Simulation summary

tetragonal Li6HgO4 (P4_2/nmc, #137) by DFT-PBE => calculated smallest direct gap 1.869 eV
monoclinic ordered MgS0.75Te0.25 (Pm, #6), +1.5% uniaxial strain along [010] by PW91 => hole mass (harmonic mean over directions) 0.716 m_e
monoclinic K2WO4 (C2/m, #12), -0.8% biaxial strain in the (001) plane by DFT-PBEsol (remark: without LO-TO splitting) => highest zone-center phonon frequency 926 cm⁻¹ [experiment: unstrained K2WO4 (C2/m): highest zone-centre phonon = 927 cm⁻¹ (powder, Raman spectroscopy)]
trigonal CdZn7S6Te2 (P3m1, #156) by PBE+D3(BJ) (remark: doubtful: it includes the strain energy of another functional's geometry) => formation energy -0.73 eV per atom
Sn2S2SeTe (P3m1) by PBE+D3(BJ) (remark: doubtful) => lattice constant c 12.16 Å
cubic ordered Si0.5Sn0.5 (Pm-3m, #221) by DFT-PBEsol => mean Fermi velocity 13.62 10⁵ m/s, energy relative to the P3m1 structure 227.9 meV/atom
WMoTe4, sheet by HSE06@PBE => ionization potential 4.86 eV
trigonal YGaN2 (P3m1, #156) by revPBE => formation energy -0.88 eV per atom
orthorhombic ordered Hf0.75Zr0.25N (Imm2, #44), -1% uniaxial strain along [010] by DFT-r2SCAN => lattice constant a 3.153 Å, lattice constant b 10.75 Å, lattice constant c 5.462 Å, density 12.24 g/cm³, mean distance to the nearest neighbour 2.251 Å, shortest distance from Hf to its first shell of neighbours 2.244 Å
SnGeRhVTe6, isolated sheet, +4.8% biaxial strain in its plane by DFT-PBE (remark: doubtful) => ionization potential 5.05 eV
Co4Pd (Cmcm) by MEAM (force field) (remark: without LO-TO splitting) => highest zone-center phonon frequency 326 cm⁻¹
TiAs (P63/mmc), -0.5% uniaxial strain along [1-100] by r²SCAN+rVV10 => calculated band gap 0.00 eV